DFT results

NiCrO4 [Cmcm]; r2SCAN+U; frequency of the strongest infrared line: 799 cm⁻¹; strength of the strongest infrared line: 1538 km/mol per formula unit; strength per volume of all the infrared lines: 56.18 km/mol per Å³; share of the strongest infrared line in the strength of all: 40 %; highest vibration at Γ, without the longitudinal shift: 992 cm⁻¹; vs measured: highest zone-centre phonon = 925 cm⁻¹ (powder, infrared absorption)
delafossite CuFeO2 [R-3m]; r2SCAN+U; frequency of the strongest infrared line: 345 cm⁻¹; strength of the strongest infrared line: 1986 km/mol per formula unit; strength per volume of all the infrared lines: 57.35 km/mol per Å³; share of the strongest infrared line in the strength of all: 76 %; highest vibration at Γ, without the longitudinal shift: 684 cm⁻¹; vs measured: highest zone-centre phonon = 692 cm⁻¹ (delafossite 3R rhombohedral, single crystal, 300 K, polarized micro-Raman)